Calculated properties

## SnCuPd2 (P4/mmm)
DFT-PBEsol results
elastic Debye temperature: 300.5 K

## Ag4PtSr (P-6m2)
TM results
theoretical band gap: 0.00 eV

## CrPt7 (Fm-3m)
DFT-r2SCAN results
largest spin moment on one atom: 3.463 μB
Poisson's ratio (Hill average): 0.374
longitudinal speed of sound in a polycrystal: 4.230 km/s
transverse speed of sound in a polycrystal: 1.900 km/s
elastic Debye temperature: 257.9 K

## HgCdSTe (R3m)
PET-OMat-S (machine-learned potential) results
remark: without LO-TO splitting
highest zone-center phonon: 241 cm⁻¹

## TiCr2MnSe6 (R3)
DFT-r2SCAN results
volume: 20.7 Å³ per atom

## ZnHg2Mg3Te6 (Cm)
DFT-r2SCAN results
electron effective mass: 0.12 electron masses

## Al3Ga2O8 (C2/m)
DFT-r2SCAN results
shortest distance from Al to its first shell of neighbours: 1.866 Å
longest distance from Al to its first shell of neighbours: 1.954 Å

## SiO2 (P6222)
optB88-vdW results
theoretical smallest direct gap: 6.477 eV
experiment: SiO2 (P42/mnm): optical gap 8.75 eV (single crystal, 290 K, optical absorption threshold)

## C7F5N (Pc)
HSE06+BSE results
binding energy of the lowest direct exciton: 2.241 eV
energy of the lowest bright exciton: 3.210 eV
refractive index at 589 nm with excitons: 1.776

## GaTaZrC (P-3m1), P-3m1 ordered phase, 17% dissimilar pairs
DFT-PBEsol results
remark: doubtful
energy relative to the P-3m1 order with 0% unlike pairs: -17.34 meV/atom

## Ga5CoLa (P4/mmm)
DFT (LDA) results
remark: doubtful: it includes the strain energy of another functional's geometry
formation energy: -0.45 eV per atom

## Cu5Ti (F-43m)
DFT-PBEsol results
formation energy: -0.02 eV per atom

## Sr2Pd4As3Sb (P-4m2)
DFT-PBEsol results
remark: without LO-TO splitting
highest zone-center phonon: 217 cm⁻¹

## Zr5Au3 (P4/mmm)
rev-vdW-DF2 results
volume: 20.5 Å³ per atom

## TaHfK2O6 (P4/mmm), P4/mmm ordered phase, 33% dissimilar pairs
PET-OMAD-S (machine-learned potential) results
energy relative to the Fm-3m order: 16.80 meV/atom

## Cu2MgSiTe4 (Amm2)
SevenNet-l3i5 (machine-learned potential) results
lowest optical phonon at the zone centre (negative if imaginary): 28.56 cm⁻¹

## ZnTa2 (Fmmm), +2% strain along the [010] axis, no transverse cell relaxation
DFT-PBEsol results
density of states within about 0.2 eV of the Fermi level: 0.795 states/eV per atom
mean Fermi velocity: 4.424 10⁵ m/s
energy relative to the unstrained cell: 5.331 meV/atom
uniaxial stress, positive in tension: 5.247 GPa

## Al4AgCuNi6 (I4/mmm)
DFT-HSE06 results
theoretical band gap: 0.00 eV

## Sn2Hf (Cmcm), under +1.5% shear between [001] and [010]
DFT (LDA) results
density of states within about 0.2 eV of the Fermi level: 0.383 states/eV per atom

## åkermanite (dicalcium magnesium disilicate)
DD-PBE0 results
onset of strong absorption (10 per μm): 8.987 eV
reflectance at 589 nm: 4.879 %
refractive index at 589 nm: 1.567
extinction coefficient at 589 nm: 0.000
refractive index at 193 nm: 1.679
extinction coefficient at 193 nm: 0.000
experiment: refractive index 1.633 (akermanite, at 589 nm)

## SnCdCu2SeTe3 (Ama2)
DFT (LDA) results
remark: doubtful: it includes the strain energy of another functional's geometry
formation energy: -0.17 eV per atom

## V5RuGe2 (P-4m2), -2.4% uniaxial strain along [100], other dimensions held
DFT-r2SCAN results
mean distance to the nearest neighbour: 2.392 Å
shortest distance from Ge to its first shell of neighbours: 2.572 Å
longest distance from Ge to its first shell of neighbours: 2.690 Å

## Ir3AgCu4 (Cm), +0.5% biaxial strain in the (001) plane
DFT-r2SCAN results
lattice constant a: 18.34 Å
lattice constant b: 2.701 Å
lattice constant c: 4.504 Å
density: 14.42 g/cm³
mean distance to the nearest neighbour: 2.603 Å
shortest distance from Cu to its first shell of neighbours: 2.596 Å

## tellurium tetraiodide (I41/amd)
DFT (LDA) results
remark: doubtful
hole mass (harmonic mean over directions): 1.866 m_e

## BiYS (P4/nmm)
PET-OMAD-S (machine-learned potential) results
volume: 24.7 Å³ per atom

## half-Heusler CoTiAs (F-43m)
DFT-PBEsol results
shear modulus (Hill average): 97.28 GPa
Young's modulus (Hill average): 247.5 GPa
elastic constant C11: 303.8 GPa
elastic constant C12: 119.4 GPa
elastic constant C44: 100.8 GPa

## AlV4B5 (Amm2)
DFT-PBEsol results
density of states within about 0.2 eV of the Fermi level: 0.469 states/eV per atom

## ordered LaCuZn0.5Cd0.5 (P-3m1)
MACE-MPA-0 (machine-learned potential) results
elastic constant C44: 18.10 GPa
Poisson's ratio (Hill average): 0.355
longitudinal speed of sound in a polycrystal: 3.233 km/s
transverse speed of sound in a polycrystal: 1.534 km/s
elastic Debye temperature: 179.9 K

## CaB2Te4 (I4/m)
DFT-HSE06 results
electron effective mass: 0.48 electron masses

## Sn2Ni3Cu2 (C2/m)
PET-OMat-S (machine-learned potential) results
lowest optical phonon at the zone centre (negative if imaginary): 50.72 cm⁻¹

## Al2In4P5As (P3m1), under biaxial strain of +1.6% in the (0001) plane
DFT-r2SCAN results
volume: 24.9 Å³ per atom

## SnCdPb2Se4 (P3m1)
DFT (LDA) results
theoretical smallest direct gap: 1.140 eV